First-principles data

| Crystal | Symmetry | System | Method | Remark | Volume [Å³/atom] | lab value |
|---|---|---|---|---|---|---|
| Pd4Ge | P-1 | - | r2SCAN | - | 14.9 | - |
| YSc2InN | P4/mmm | -1.5% biaxial strain in the (100) plane | MACE-MPA-0 (machine-learned potential) | - | 19.1 | - |
| PtTaBr$_{6}$ | C2/m, monoclinic | - | rev-vdW-DF2 | - | 29.3 | - |
| U$_{2}$Cu$_{2}$In | P4/mbm, tetragonal | - | MACE-MPA-0 (machine-learned potential) | not the ground state | 20.4 | - |
| ordered MgSn$_{0.5}$Si$_{0.5}$N$_{2}$ | I$\bar{4}$2m, tetragonal | at 4.5 GPa | MACE-MPA-0+D3(BJ) (machine-learned potential) | - | 11.8 | - |
| Rh$_{4}$CuAl$_{5}$ | P4/mmm, tetragonal | - | BLYP | - | 14.0 | - |
| FePt$_{3}$Ni$_{12}$ | P4/mmm, tetragonal | at 6 GPa | PBEsol | - | 11.1 | - |
| rutile-type IrO$_{2}$ | - | - | HSE06 | - | 10.4 | volume 10.68 Å³/atom (diffraction) |
| BaSnCl$_{4}$ | P4/mmm, tetragonal | - | PBEsol | - | 28.9 | - |
| CaAgAs | P63mc | - | vdW-DF2 | - | 24.4 | CaAgAs (P-62m): volume 21.32 Å³/atom (diffraction) |
| InTaO$_{4}$ | C2, monoclinic | - | r2SCAN | - | 12.2 | InTaO4 (P2/c): volume 11.98 Å³/atom (diffraction) |
| Cr$_{3}$C$_{2}$ | Pnma, orthorhombic | at 3 GPa | PBEsol | - | 8.4 | Cr3C2 (Pnma) at ambient pressure: volume 8.98 Å³/atom (diffraction) |
| Au$_{4}$Sn$_{2}$BiSb | F222, orthorhombic | - | PBEsol | - | 23.2 | - |
| Sr7In3O2 | Cmmm | -2% uniaxial strain along [100] | r2SCAN | - | 28.4 | - |
| Fe$_{2}$Co$_{2}$Al$_{7}$ | C2/m, monoclinic | - | MACE-MPA-0 (machine-learned potential) | - | 13.2 | - |
| TiPt$_{2}$Al | P4/mmm, tetragonal | - | PBEsol | - | 14.6 | - |
| ε-Ti$_{2}$N | P4$_{2}$/mnm, tetragonal | ε$_{biax}$ = +1.2% in the (110) plane | PBEsol | - | 12.3 | unstrained Ti2N (P42/mnm): volume 12.37 Å³/atom (diffraction) |
| ordered Ba$_{0.5}$Sr$_{0.5}$Al$_{2}$O$_{2}$Se$_{2}$ | C222, orthorhombic | - | r2SCAN | - | 22.8 | - |
| In$_{4}$GaP$_{4}$Bi | R3m, rhombohedral | - | r2SCAN | - | 26.8 | - |
| Ca$_{3}$MgFe$_{2}$O$_{9}$ | P$\bar{3}$m1, trigonal | - | HSE06 | - | 10.7 | - |
| Gd2S3-type Y$_{2}$O$_{3}$ | - | at 5 GPa | CHGNet 0.3.0 (machine-learned potential) | - | 12.7 | Y2O3 (Ia-3) at ambient pressure: volume 14.87 Å³/atom (diffraction) |
| Pd$_{3}$CoPtNi$_{5}$ | Pm, monoclinic | ε$_{biax}$ = -1.5% in the (001) plane | EAM (force field) | - | 12.4 | - |
| C$_{9}$H$_{3}$Cl$_{2}$NO$_{2}$S | C2/c, monoclinic | at 1.5 GPa | HSE06+D3 | - | 12.1 | C9H3Cl2NO2S (C2/c) at ambient pressure: volume 13.11 Å³/atom (120 K, diffraction) |
| ordered CuIn$_{0.5}$Al$_{0.5}$O$_{2}$ | P2/m, monoclinic | at 1.5 GPa | LDA | - | 11.4 | - |
| C10H9IN2O | P-1 | - | r2SCAN+D3(BJ) | - | 10.7 | - |
| MgZrF$_{6}$ | P4/mmm, tetragonal | ε$_{biax}$ = +2.4% in the (001) plane | r2SCAN+SOC | - | 17.4 | - |
| Lu2CN2O2 | P-3m1 | - | SevenNet-l3i5 (machine-learned potential) | - | 13.2 | - |
| VRuGa | P63/mmc | - | PBEsol | - | 13.4 | - |
| AuBiTe | C2/c, monoclinic | ε$_{biax}$ = +2.4% in the (001) plane | PET-MAD-S 1.6+D3(BJ) (machine-learned potential) | doubtful: it relaxed to a cell whose proportions differ from the given one's by over 8% | 28.5 | - |
| L12 FePt$_{3}$ | - | ε$_{biax}$ = -1.6% in the (001) plane | SevenNet-0 (machine-learned potential) | not the ground state | 14.5 | unstrained FePt3 (Pm-3m): volume 14.42 Å³/atom (diffraction) |
| chalcopyrite MgSiAs$_{2}$ | - | ε$_{biax}$ = -4.5% in the (100) plane | LDA | - | 22.1 | - |
| TiSi2O6 | C2 | - | SevenNet-l3i5 (machine-learned potential) | - | 15.5 | - |